Computed values

At the DFT-HSE06 level, PbBr2 (Fm-3m, cubic) shows a theoretical E_gap of 3.7 eV. As measured, PbBr2 (Pnma) has a band gap of 4.23 eV (from exciton spectrum).

According to r²SCAN+rVV10, β-PbO has a theoretical E_gap of 2.4 eV. In the lab, it shows a band gap of 2.7 eV (β-PbO massicot, orthorhombic).

According to DFT-HSE06, LaIn4AgS8 (R3m, rhombohedral) has a theoretical E_gap of 0.9 eV.

At the DFT-PBEsol level, BaSrHf3Se8 (Cm, monoclinic) shows a theoretical E_gap of 1.1 eV.

According to DFT-HSE06, BaSrAl2Ga2O8 (P-3, trigonal) (-0.5% isotropic strain within the (0001) plane) has a theoretical E_gap of 5.4 eV.

According to DFT (LDA), HfZr3In2 (P-3m1, trigonal) has a theoretical E_gap of 0.0 eV.

At the DFT-HSE06 level, MgZnHgO3 (P2/m, monoclinic) shows a theoretical E_gap of 2.1 eV.

According to revPBE0, BaAgAuF6 (C2, monoclinic) has a theoretical E_gap of 3.2 eV.

At the DFT (LDA) level, CaV2O6 (C2/m, monoclinic) shows a theoretical E_gap of 2.7 eV.

At the DFT-HSE06 level, LuYO3 (P21/m, monoclinic) (lattice parameters set to LaYO3 values) shows a theoretical E_gap of 4.4 eV.

At the evGW0@PBEsol level, BaAl2SiSe6 (P1) (+2.4% biaxial strain in the (010) plane, other dimensions held) shows a theoretical E_gap of 3.9 eV.

At the DFT-r2SCAN level, Mg5SSeTe3 (R3m, rhombohedral) (uniaxial [0001] strain of +1.6%) shows a theoretical E_gap of 2.2 eV.

At the HISS level, NiW3B4 (Cm, monoclinic) ([100]–[010] shear strain: +5.4%) shows a theoretical E_gap of 0.0 eV.

According to vdW-DF-C09, La2RhAu (Amm2) has a theoretical E_gap of 0.0 eV.

According to sX-LDA, Ti3S2Se4 (P3m1) has a theoretical E_gap of 0.0 eV.

At the DD-r²SCANH level, orthorhombic perovskite YInO3 (+0.8% isotropic strain within the (010) plane) shows a theoretical E_gap of 5.3 eV. As measured, unstrained YInO3 (P63cm) has a band gap of 3.8 eV (powder, diffuse reflectance edge).